Simulation summary

At the PBE level, GeSi$_5$(100) (Imm2) (3.9 Å film, hydrogen-capped) shows a CBM depth below vacuum of 2.96 eV.
At the PBEsol level, a (010) slab of vanadium cobalt nickel silicide VCo$_2$NiSi$_2$ (P2$_1$/m) (5.3 Å film) shows a theoretical band gap of 0.00 eV.
According to PBEsol, CoNiSi4 (R-3m) has a cell volume per atom of 12.6 Å³ per atom.
According to PBE, a neutral vacant F site in rubidium tin fluoride Rb$_2$SnF$_6$ (P$\bar{3}$) (27-atom cell) has a mean outward displacement of first-shell atoms from the defect site of -0.115 Å and a largest displacement of a host atom of 0.272 Å.
At the PBE level, a neutral Zn interstitial in Zn$_4$GeSiO$_8$ (I$\bar{4}$) (28-atom cell, from the pure elements) (remark: doubtful: it includes the strain energy of another functional's geometry) shows a defect formation energy of 3.88 eV.
According to HSE06@PBE, the (110) surface of CsKF2 (P4/mmm) (5.7 Å film) has a theoretical band gap of 6.12 eV.
According to PBEsol, the (11-20) surface of PdNiIn3 (P3m1) (8.9 Å film) (remark: doubtful) has a D(E) averaged from about 0.2 eV below to about 0.2 eV above E$_F$ of 0.490 states/eV per atom.
At the PW91 level, a neutral Au-on-Cu antisite (next to 8 Au and 4 Cu) in Cu3Au5 (I4/mmm) (32-atom cell, Au-rich) (remark: doubtful: it includes the strain energy of another functional's geometry) shows a defect formation energy of 0.36 eV.
According to PBE+D3(BJ), fcc Al has a D(E) averaged from about 0.4 eV below to about 0.4 eV above E$_F$ of 0.400 states/eV per atom, a direction-averaged ω$_p$ of 12.43 eV and a ρ$_{0λ}$ averaged over transport directions of 5.009 10⁻¹⁶ Ω m². As measured, Al (Fm-3m) has a plasma energy of 12.3 eV (Drude fit to optical data) and a product of resistivity and mean free path of 7.6 10⁻¹⁶ Ω m² (single crystal, by Fuchs' model, residual resistivity against thickness).
At the PBEsol level, a (100) slab of silver copper sulfide AgCuS (Cmcm) (7.8 Å film) shows a surface energy of 0.31 J m⁻².
At the PBEsol level, the barium zirconium tin oxide Ba$_2$ZrSnO$_6$ (Fm$\bar{3}$m) shows a formation energy of -2.91 eV atom⁻¹.
According to MACE-MPA-0 (machine-learned potential), Co$_3$Pt$_2$Cu$_3$Al$_8$ intermetallic (Pmm2) has a cell volume per atom of 12.8 Å³ per atom.
According to LDA, Cu-site Mn (site 1 of 2) in kesterite ZnCu$_2$GeSe$_4$ (25% Mn) has a net magnetic moment of the simulation cell (spin only) of 4.094 μ_B and a maximum site-projected spin moment of 3.489 μ_B.
According to rSCAN, a neutral vacant Ga site in GaInAlPSb$_2$ (P2$_1$) (24-atom cell, from the pure elements) (remark: doubtful: it includes the strain energy of another functional's geometry) has a defect formation energy of 2.58 eV.
At the HSE06 level, a two-dimensional crystal of BiSbSeTe$_2$ (P2$_1$/m) (2 layers) shows a theoretical band gap of 0.73 eV.
According to PBEsol, a (11$\bar{2}$0) slab of CoAg$_2$Sn$_2$ intermetallic (P$\bar{6}$m2) (4.4 Å film) has a magnetic moment of 0.20 μB per atom.
According to SCAN, cotunnite-type CaH$_2$(010) (8.8 Å film) has a CBM depth below vacuum of 0.95 eV.
At the HSE06@PBE level, beta-Y$_2$Si$_2$O$_7$(110) (10.8 Å film) shows a theoretical minimum direct energy gap of 5.860 eV.
At the PBEsol level, a (110) slab of cobalt nickel boride CoNiB (Fmmm) (5.3 Å film) shows a D(E) averaged from about 0.2 eV below to about 0.2 eV above E$_F$ of 1.048 states/eV per atom, a spin polarisation of the electronic states near the Fermi level of -42.02 % and a maximum site-projected spin moment of 1.034 μ_B.
According to r2SCAN, half-Heusler IrTiSb has a cell volume per atom of 19.3 Å³ per atom.
According to r2SCAN, a (001) slab of manganese phosphide MnP (Pnma) (11.6 Å film) (remark: doubtful) has a workfunction of 5.09 eV.
According to PBE, a neutral vacant Li site (6-fold site) in lithium arsenide Li$_3$As (P6/mmm) (32-atom cell) (remark: doubtful: the moment doesn't fit the electron count, so bands are partly filled on this k-mesh) has a net magnetic moment of the simulation cell (spin only) of 0.525 μ_B and a maximum site-projected spin moment of 0.062 μ_B.
At the PBEsol level, the hafnium tantalum oxide HfTaO$_4$ (P4/mmm) shows a cell volume per atom of 10.4 Å³ per atom.
According to HSE06@PBE, rock-salt MgO(001) (8.4 Å film) has a theoretical band gap of 5.16 eV. In experiments on bulk MgO (Fm-3m), the band gap is 7.8 eV (direct).
At the PBE level, a neutral vacant Al site (4-fold site) in Ba$_5$Al$_5$Pb intermetallic (P$\bar{6}$m2) (33-atom cell) shows a mean outward displacement of first-shell atoms from the defect site of -0.064 Å and a largest displacement of a host atom of 0.431 Å.
According to PET-OMAD-S+D3(BJ) (machine-learned potential), the (0001) surface of GaAlO3 (R-3) (4.4 Å film) has a surface energy of 1.61 J m⁻².
At the r2SCAN level, a (10$\bar{1}$0) slab of lithium hafnium fluoride Li$_2$HfF$_6$ (P$\bar{3}$1m) (12.9 Å film) (remark: doubtful: it includes the strain energy of another functional's geometry) shows a surface energy of 0.37 J m⁻².
According to PBEsol, a (010) slab of ZrTi$_2$FeNi$_2$ intermetallic (P2$_1$/m) (6.2 Å film) (remark: doubtful) has a mean nearest-neighbour distance of 2.454 Å, a film thickness measured between the outermost atomic centers of 4.610 Å and a shortest interatomic distance d$_{min}$ of 2.389 Å.
At the PBE level, GeSc$_2$Te$_4$(100) (I$\bar{4}$m2) (8.9 Å film) shows a theoretical band gap of 0.60 eV.
According to PBEsol, Mg$_3$CdSeTe$_2$S (Pmm2) has a cell volume per atom of 28.9 Å³ per atom.
According to LDA, CrCsP$_2$Te$_7$ (C2) has a maximum site-projected spin moment of 2.770 μ_B.
According to r2SCAN, trirutile MgSb$_2$O$_6$ has a cell volume per atom of 11.2 Å³ per atom. In the lab, it shows a volume of 10.97 Å³/atom (diffraction).